{"formula": "FeCoNi", "sg": "No. 156", "xc": "GGA-PBE", "a-axis lattice constant [angstrom]": 2.498, "lattice parameter c [angstrom]": 6.199, "theoretical density [g/cc]": 8.597, "average nearest-neighbor distance ⟨dNN⟩ [angstrom]": 2.498, "mean interatomic distance between iron and its 12 nearest neighbouring atoms [angstrom]": 2.513}
{"formula": "Zn2PBr", "case": "two-dimensional (2D) nanosheet, two layers, turned 180°, Br over Zn", "xc": "PBE+D3(BJ)", "a-axis lattice constant [angstrom]": 3.980, "average nearest-neighbor distance ⟨dNN⟩ [angstrom]": 2.363, "vertical height h between the lowest and highest atoms [angstrom]": 10.45, "centre-to-centre interlayer spacing [angstrom]": 6.820}
{"formula": "GST124", "case": "two-dimensional (2D) nanosheet", "xc": "rev-vdW-DF2", "a-axis lattice constant [angstrom]": 4.237, "average nearest-neighbor distance ⟨dNN⟩ [angstrom]": 2.981, "vertical height h between the lowest and highest atoms [angstrom]": 11.13}
{"formula": "ordered In0.5Ga0.5Se", "case": "two-dimensional (2D) nanosheet, two layers, parallel, Se over In", "xc": "PBE+D3(BJ)", "a-axis lattice constant [angstrom]": 3.894, "average nearest-neighbor distance ⟨dNN⟩ [angstrom]": 2.573, "vertical height h between the lowest and highest atoms [angstrom]": 13.28, "centre-to-centre interlayer spacing [angstrom]": 8.153}
{"formula": "rutile VO2", "sg": "P42/mnm", "xc": "GGA-PBEsol", "a-axis lattice constant [angstrom]": 4.540, "lattice parameter c [angstrom]": 2.806, "theoretical density [g/cc]": 4.763, "average nearest-neighbor distance ⟨dNN⟩ [angstrom]": 1.907, "mean interatomic distance between vanadium and its 6 nearest neighbouring atoms [angstrom]": 1.911, "observed": "a = 4.53, c = 2.869 Å (rutile, tetragonal high-temperature phase), density = 4.65 g/cm³ (tetragonal, theoretical density)"}
{"formula": "FePdNi2", "sg": "No. 25", "xc": "GGA-PBEsol", "a-axis lattice constant [angstrom]": 3.604, "lattice constant b [angstrom]": 3.629, "lattice parameter c [angstrom]": 7.207, "theoretical density [g/cc]": 9.853, "average nearest-neighbor distance ⟨dNN⟩ [angstrom]": 2.497, "mean interatomic distance between palladium and its 12 nearest neighbouring atoms [angstrom]": 2.589}
{"formula": "La3Sc", "sg": "No. 44", "xc": "r²SCAN", "a-axis lattice constant [angstrom]": 3.725, "lattice constant b [angstrom]": 11.76, "lattice parameter c [angstrom]": 6.278, "theoretical density [g/cc]": 5.575, "average nearest-neighbor distance ⟨dNN⟩ [angstrom]": 3.487, "mean interatomic distance between scandium and its 12 nearest neighbouring atoms [angstrom]": 3.627}
{"formula": "ordered NiSi0.25Ge0.75", "sg": "No. 6", "xc": "GGA-PBE", "a-axis lattice constant [angstrom]": 5.358, "lattice constant b [angstrom]": 3.437, "lattice parameter c [angstrom]": 5.805, "theoretical density [g/cc]": 7.469, "average nearest-neighbor distance ⟨dNN⟩ [angstrom]": 2.339, "angle between the a and c axes of the conventional cell [°]": 90.02}
{"formula": "SnSb2Te4", "case": "two-dimensional (2D) nanosheet, two layers, parallel, Te over Sb", "xc": "rev-vdW-DF2", "a-axis lattice constant [angstrom]": 4.338, "average nearest-neighbor distance ⟨dNN⟩ [angstrom]": 3.076, "vertical height h between the lowest and highest atoms [angstrom]": 25.40, "centre-to-centre interlayer spacing [angstrom]": 14.23}
{"formula": "MgSiO3", "sg": "C2/m", "xc": "GGA-PBE", "a-axis lattice constant [angstrom]": 10.80, "lattice constant b [angstrom]": 2.828, "lattice parameter c [angstrom]": 6.389, "theoretical density [g/cc]": 3.540, "average nearest-neighbor distance ⟨dNN⟩ [angstrom]": 1.787, "angle between the a and c axes of the conventional cell [°]": 105.1, "observed": "MgSiO3 (orthopyroxene, Pbca): density = 3.198 g/cm³"}
{"formula": "titanium diselenide", "case": "two-dimensional (2D) nanosheet, two layers, turned 180°, Se over Ti", "xc": "PBE+D3(BJ)", "a-axis lattice constant [angstrom]": 3.475, "average nearest-neighbor distance ⟨dNN⟩ [angstrom]": 2.545, "vertical height h between the lowest and highest atoms [angstrom]": 9.223, "centre-to-centre interlayer spacing [angstrom]": 6.084}
{"formula": "WSSe", "case": "two-dimensional (2D) nanosheet, two layers, parallel, Se over S", "xc": "PBE+D3(BJ)", "a-axis lattice constant [angstrom]": 3.217, "average nearest-neighbor distance ⟨dNN⟩ [angstrom]": 2.454, "vertical height h between the lowest and highest atoms [angstrom]": 10.10, "centre-to-centre interlayer spacing [angstrom]": 6.837}
{"formula": "defect chalcopyrite CdGa2S4", "sg": "I-4", "xc": "GGA-PBE", "a-axis lattice constant [angstrom]": 5.640, "lattice parameter c [angstrom]": 10.36, "theoretical density [g/cc]": 3.831, "average nearest-neighbor distance ⟨dNN⟩ [angstrom]": 2.346, "mean interatomic distance between gallium and its 4 nearest neighbouring atoms [angstrom]": 2.311, "observed": "a = 5.577, c = 10.08 Å (thiogallate), density = 4.03 g/cm³ (defect chalcopyrite)"}
{"formula": "HfSTe", "case": "two-dimensional (2D) nanosheet, two layers, parallel, Te over Hf", "xc": "PBE+D3(BJ)", "a-axis lattice constant [angstrom]": 3.750, "average nearest-neighbor distance ⟨dNN⟩ [angstrom]": 2.653, "vertical height h between the lowest and highest atoms [angstrom]": 9.604, "centre-to-centre interlayer spacing [angstrom]": 6.372}
{"formula": "HfSeTe", "case": "two-dimensional (2D) nanosheet, two layers, turned 180°, Te over Te", "xc": "PBE+D3(BJ)", "a-axis lattice constant [angstrom]": 3.805, "average nearest-neighbor distance ⟨dNN⟩ [angstrom]": 2.735, "vertical height h between the lowest and highest atoms [angstrom]": 9.845, "centre-to-centre interlayer spacing [angstrom]": 6.472}
{"formula": "MoNiCuAl", "sg": "Pmmm", "xc": "GGA-PBEsol", "a-axis lattice constant [angstrom]": 3.657, "lattice constant b [angstrom]": 3.697, "lattice parameter c [angstrom]": 3.798, "theoretical density [g/cc]": 7.926, "average nearest-neighbor distance ⟨dNN⟩ [angstrom]": 2.600, "mean interatomic distance between aluminum and its 12 nearest neighbouring atoms [angstrom]": 2.629}
{"formula": "calcite-type GaBO3", "sg": "R-3c", "xc": "GGA-PBEsol", "a-axis lattice constant [angstrom]": 4.590, "lattice parameter c [angstrom]": 14.17, "theoretical density [g/cc]": 4.952, "average nearest-neighbor distance ⟨dNN⟩ [angstrom]": 1.505, "mean interatomic distance between gallium and its 6 nearest neighbouring atoms [angstrom]": 1.996, "observed": "a = 4.566, c = 14.176 Å (single crystal, 100 K, single-crystal X-ray diffraction)"}
{"formula": "CrB-type nickel monoboride", "xc": "GGA-PBEsol", "a-axis lattice constant [angstrom]": 2.891, "lattice constant b [angstrom]": 7.310, "lattice parameter c [angstrom]": 2.970, "theoretical density [g/cc]": 7.356, "average nearest-neighbor distance ⟨dNN⟩ [angstrom]": 1.936, "mean interatomic distance between boron and its 2 nearest neighbouring atoms [angstrom]": 1.788, "observed": "a = 2.925, b = 7.396, c = 2.966 Å (diffraction, on the paper's own axes), density = 7.13 g/cm³ (CrB type)"}
{"formula": "InAl3As4", "sg": "Amm2", "xc": "r²SCAN", "a-axis lattice constant [angstrom]": 4.088, "lattice constant b [angstrom]": 8.179, "lattice parameter c [angstrom]": 11.56, "theoretical density [g/cc]": 4.258, "average nearest-neighbor distance ⟨dNN⟩ [angstrom]": 2.475, "mean interatomic distance between arsenic and its 4 nearest neighbouring atoms [angstrom]": 2.505}
{"formula": "argutite (germanium dioxide)", "xc": "GGA-PBE", "a-axis lattice constant [angstrom]": 4.489, "lattice parameter c [angstrom]": 2.906, "theoretical density [g/cc]": 5.933, "average nearest-neighbor distance ⟨dNN⟩ [angstrom]": 1.900, "mean interatomic distance between germanium and its 6 nearest neighbouring atoms [angstrom]": 1.917, "observed": "a = 4.397, c = 2.863 Å (diffraction), density = 6.286 g/cm³ (rutile, 293 K, X-ray)"}
{"formula": "V2GaN MAX phase", "xc": "GGA-PBE", "a-axis lattice constant [angstrom]": 2.920, "lattice parameter c [angstrom]": 12.75, "theoretical density [g/cc]": 6.545, "average nearest-neighbor distance ⟨dNN⟩ [angstrom]": 2.175, "mean interatomic distance between nitrogen and its 6 nearest neighbouring atoms [angstrom]": 1.998, "observed": "c = 12.93 Å (Cr2AlC type)"}
{"formula": "GeBiSbS4", "case": "sheet, two layers, parallel, S over S", "xc": "rev-vdW-DF2", "a-axis lattice constant [angstrom]": 3.893, "average nearest-neighbor distance ⟨dNN⟩ [angstrom]": 2.678, "vertical height h between the lowest and highest atoms [angstrom]": 23.66, "centre-to-centre interlayer spacing [angstrom]": 13.58}
{"formula": "indium monosulfide", "case": "two-dimensional (2D) nanosheet, two layers, turned 180°, S over a hollow", "xc": "PBE+D3(BJ)", "a-axis lattice constant [angstrom]": 3.864, "average nearest-neighbor distance ⟨dNN⟩ [angstrom]": 2.530, "vertical height h between the lowest and highest atoms [angstrom]": 13.19, "centre-to-centre interlayer spacing [angstrom]": 8.013}
{"formula": "NbOS", "case": "two-dimensional (2D) nanosheet, two layers, turned 180°, O over a hollow", "xc": "PBE+D3(BJ)", "a-axis lattice constant [angstrom]": 3.130, "average nearest-neighbor distance ⟨dNN⟩ [angstrom]": 2.215, "vertical height h between the lowest and highest atoms [angstrom]": 8.204, "centre-to-centre interlayer spacing [angstrom]": 5.479}
{"formula": "fcc Ir", "sg": "Fm-3m", "xc": "GGA-PBE", "a-axis lattice constant [angstrom]": 3.873, "theoretical density [g/cc]": 21.97, "average nearest-neighbor distance ⟨dNN⟩ [angstrom]": 2.739, "mean interatomic distance between iridium and its 12 nearest neighbouring atoms [angstrom]": 2.739, "observed": "a = 3.839 Å (293 K), density = 22420 kg/m³ (fcc, 290 K)"}
{"formula": "MnP-type rhodium germanide", "xc": "r²SCAN", "a-axis lattice constant [angstrom]": 5.654, "lattice constant b [angstrom]": 3.331, "lattice parameter c [angstrom]": 6.417, "theoretical density [g/cc]": 9.646, "average nearest-neighbor distance ⟨dNN⟩ [angstrom]": 2.473, "mean interatomic distance between germanium and its 8 nearest neighbouring atoms [angstrom]": 2.605, "observed": "a = 5.704, b = 3.215, c = 6.504 Å (orthorhombic MnP-type, Pnma setting, single crystal X-ray diffraction, on the paper's own axes), density = 9.7 g/cm³ (orthorhombic)"}
{"formula": "WSeTe", "case": "two-dimensional (2D) nanosheet, two layers, turned 180°, Te over W", "xc": "rev-vdW-DF2", "a-axis lattice constant [angstrom]": 3.416, "average nearest-neighbor distance ⟨dNN⟩ [angstrom]": 2.615, "vertical height h between the lowest and highest atoms [angstrom]": 10.31, "centre-to-centre interlayer spacing [angstrom]": 6.802}
{"formula": "SnSiCS", "case": "sheet", "xc": "PBE+D3(BJ)", "a-axis lattice constant [angstrom]": 3.484, "average nearest-neighbor distance ⟨dNN⟩ [angstrom]": 2.011, "vertical height h between the lowest and highest atoms [angstrom]": 3.914}
{"formula": "CaAl2Si2-type BaCd2As2", "xc": "r²SCAN", "a-axis lattice constant [angstrom]": 4.551, "lattice parameter c [angstrom]": 7.736, "theoretical density [g/cc]": 6.127, "average nearest-neighbor distance ⟨dNN⟩ [angstrom]": 2.869, "mean interatomic distance between barium and its 6 nearest neighbouring atoms [angstrom]": 3.327, "observed": "a = 4.516 Å (powder, Guinier X-ray diffraction)"}
{"formula": "tetragonal silver indium selenide", "xc": "r²SCAN", "a-axis lattice constant [angstrom]": 6.148, "lattice parameter c [angstrom]": 11.88, "theoretical density [g/cc]": 5.630, "average nearest-neighbor distance ⟨dNN⟩ [angstrom]": 2.621, "mean interatomic distance between silver and its 4 nearest neighbouring atoms [angstrom]": 2.656, "observed": "a = 6.102, c = 11.69 Å (chalcopyrite, 298 K), density = 5.81 g/cm³ (chalcopyrite, X-ray)"}
{"formula": "zincblende indium antimonide", "xc": "GGA-PBE", "a-axis lattice constant [angstrom]": 6.636, "theoretical density [g/cc]": 5.376, "average nearest-neighbor distance ⟨dNN⟩ [angstrom]": 2.874, "mean interatomic distance between indium and its 4 nearest neighbouring atoms [angstrom]": 2.874, "observed": "a = 6.48 Å (300 K), density = 5.78 g/cm³ (300 K)"}
{"formula": "CoNiSi4", "sg": "No. 166", "xc": "GGA-PBEsol", "a-axis lattice constant [angstrom]": 3.769, "lattice parameter c [angstrom]": 18.51, "theoretical density [g/cc]": 5.031, "average nearest-neighbor distance ⟨dNN⟩ [angstrom]": 2.291, "mean interatomic distance between silicon and its 4 nearest neighbouring atoms [angstrom]": 2.310}